HSE06 hybrid DFT predicts that Ca<sub>3</sub>(TeO<sub>3</sub>)<sub>2</sub>Br<sub>2</sub> [C2/m] has a theoretical energy band gap of 4.62 eV. r2SCAN+U gives angelellite (Fe<sub>4</sub>O<sub>3</sub>(AsO<sub>4</sub>)<sub>2</sub>) a mass per unit volume of 4.77 g cm⁻³ and a formation energy ΔE<sub>cp</sub> relative to the most competing phases of -2 meV per atom. Measurements on Fe4O3(AsO4)2 (P-1) find a density of 4.862 g/cm³ (angelellite, X-ray density from cell). r2SCAN meta-GGA gives Co<sub>4</sub>Ga<sub>3</sub>Ge [R3] a maximum local magnetic moment of 0.98 Bohr magnetons, a magnetization of 0.38 T, a magnitude of the spin polarisation of the Fermi-level density of states of 72 % and an energy of the lowest non-ferromagnetic order relative to the ferromagnetic state of 14 meV per magnetic atom. r2SCAN meta-GGA predicts that AgCu<sub>2</sub>PSe<sub>4</sub> [I-42m] has a r2SCAN high-frequency relative permittivity of 11.53. r2SCAN meta-GGA gives the (100) facet of Fe<sub>5</sub>Ga<sub>2</sub>B<sub>2</sub> [Cmce] a work function Φ of 4.34 eV. r2SCAN meta-GGA predicts that Ni<sub>12</sub>Pt<sub>3</sub>Al [P4/mmm] has a shear modulus of 92 GPa and an elastic modulus of 242 GPa. r2SCAN+U predicts that NiGeO<sub>2</sub> [C2/m] has a mass per unit volume of 5.95 g cm⁻³ and a formation energy ΔE<sub>cp</sub> relative to the most competing phases of 546 meV per atom. r2SCAN+rVV10 predicts that K<sub>2</sub>SeBr<sub>6</sub> [Fm-3m] has a mass per unit volume of 3.81 g cm⁻³, a formation energy ΔE<sub>cp</sub> relative to the most competing phases of 8 meV per atom and an atomization energy per atom of 2.50 eV/atom. G₀W₀@r2SCAN, before the exciton predicts that Li<sub>2</sub>ZrTeO<sub>6</sub> [R3] has a one-shot GW bandgap before subtracting the exciton binding energy of 5.74 eV. r2SCAN meta-GGA gives orthorhombic CaH<sub>2</sub> a magnetic moment of 0.00 μB/atom. r2SCAN meta-GGA gives Ni<sub>10</sub>ZnP<sub>3</sub> [P-3m1] a shear modulus of 66 GPa and an elastic modulus of 179 GPa. r2SCAN meta-GGA predicts that ordered TiGe<sub>0.125</sub>Si<sub>0.875</sub> [P-1] has a shear modulus of 101.9 GPa and an elastic modulus of 250 GPa. r2SCAN meta-GGA gives CaAl<sub>2</sub>O<sub>4</sub> [P2<sub>1</sub>/m] a cell volume per atom of 10.3 Å³ per atom. Experimentally, CaAl2O4 (P21/c) has a volume of 12.73 Å³/atom (diffraction). DFT (PBEsol) gives Ag<sub>2</sub>CuAsSe<sub>4</sub> [I-4] a cell volume per atom of 23.6 Å³ per atom. r2SCAN meta-GGA gives RaHfO<sub>3</sub> [Pm-3m] a mass per unit volume of 10.01 g cm⁻³, a formation energy ΔE<sub>cp</sub> relative to the most competing phases of -55 meV per atom and an atomization energy per atom of 6.84 eV/atom. r2SCAN meta-GGA gives the (10-11) facet of Ti<sub>3</sub>GeN<sub>2</sub> [P6<sub>3</sub>/mmc] a specific surface energy of 1.74 J/m2. r2SCAN+U predicts that Magnéli phase V<sub>9</sub>O<sub>17</sub> (remark: the magnetic order is undecided) has a magnetic moment of 0.42 μB/atom. r2SCAN meta-GGA gives rutile-type RuO<sub>2</sub> a mass per unit volume of 7.03 g cm⁻³, a formation energy ΔE<sub>cp</sub> relative to the most competing phases of -208 meV per atom, an atomization energy per atom of 5.19 eV/atom and a DOS(E<sub>F</sub>) of 0.38 per eV per atom. As measured, RuO2 (P42/mnm) has a density of 6.97 g/cm³ (rutile) and a cohesive energy of 5.02 eV per atom (heats of formation). r2SCAN+rVV10 predicts that zircon-type NbBO<sub>4</sub> has a shear modulus of 160 GPa and an elastic modulus of 405 GPa. r2SCAN meta-GGA predicts that the (0001) facet of Ti<sub>2</sub>In [P-3m1] has a specific surface energy of 1.69 J/m2. r2SCAN meta-GGA predicts that Hf2NbFe8Al [R3m] has a maximum local magnetic moment of 2.47 Bohr magnetons, a magnetization of 1.07 T, a magnitude of the spin polarisation of the Fermi-level density of states of 3 % and an energy of the lowest non-ferromagnetic order relative to the ferromagnetic state of 83 meV per magnetic atom. AFQMC on cohesion (against r2SCAN) gives zircon-type YAsO<sub>4</sub> [I4<sub>1</sub>/amd] a change in cohesive energy on going from DFT to auxiliary-field QMC of 0.09 eV/atom. r2SCAN meta-GGA predicts that Al<sub>2</sub>SnO<sub>4</sub> [Ama2] has a magnetic moment of 0.00 μB/atom. r2SCAN meta-GGA predicts that TiTa2Fe8Al [P3m1] has a formation energy from the elements of -0.13 eV/atom. r2SCAN meta-GGA gives the (310) facet of MoRu<sub>2</sub> [Cmcm] a work function Φ of 4.51 eV. the RPA on formation and cohesion (on r2SCAN's orbitals) gives ZrMnSi [Pnma] an E<sub>coh</sub> (RPA) of 5.01 eV/atom. r2SCAN meta-GGA gives VCrGeC [P-3m1] a magnetic moment of 0.00 μB/atom. r2SCAN meta-GGA gives LiCdPS<sub>4</sub> [I-4] a shear modulus of 11 GPa and an elastic modulus of 30 GPa. r2SCAN+U gives CaMnGe<sub>2</sub>O<sub>6</sub> [C2/c] a magnetic moment of 0.00 μB/atom. r2SCAN meta-GGA predicts that cubic antiperovskite Ca<sub>3</sub>BiN has a cell volume per atom of 23.3 Å³ per atom. In experiments on it, the volume is 23.36 Å³/atom (diffraction). r2SCAN+rVV10 gives BiInTe [Pnma] a mass per unit volume of 7.23 g cm⁻³, a formation energy ΔE<sub>cp</sub> relative to the most competing phases of -13 meV per atom and an atomization energy per atom of 2.87 eV/atom. G0W0 with the Bethe-Salpeter equation (from r2SCAN) gives Ba<sub>3</sub>In<sub>2</sub>O<sub>5</sub>Cl<sub>2</sub> [I4/mmm] a lowest G₀W₀-BSE excitation energy at Q = 0 of 3.93 eV and a theoretical binding energy of the exciton associated with the optical gap of 0.35 eV.